Simulation summary

At the RPBE level, kamiokite (Fe2Mo3O8) shows a ΔE_f of -1.5 eV atom⁻¹.
When TiBe12 (I4/mmm) is measured, the shear modulus is 128 GPa (D2b), the Young's modulus is 294.9 GPa (polycrystal, nanoindentation) and the Poisson's ratio is 0.099 (D2b). According to revPBE, tetragonal titanium beryllide has an aggregate shear modulus of 130 GPa, an E_iso of 288 GPa, a Poisson's ratio (polycrystalline average) of 0.106, a c11 of 341 GPa, a c12 of -1.3 GPa and a c13 of 34.1 GPa.
Experimentally, SnF4 (I4/mmm) has a = 4.048, c = 7.93 Å (SnF4 type). According to RPBE, tin(IV) fluoride (I4/mmm) (remark: it relaxed far from the starting structure) has an a-axis length of 4.209 Å and a c of 10.880 Å.
As measured, TiO2 (P42/mnm) has a band gap of 3.0 eV (rutile, direct). At the DD-r²SCANH level, rutile titanium dioxide (P42/mnm) (structure relaxed at the r²SCAN level) shows a theoretical bandgap energy of 3.5 eV.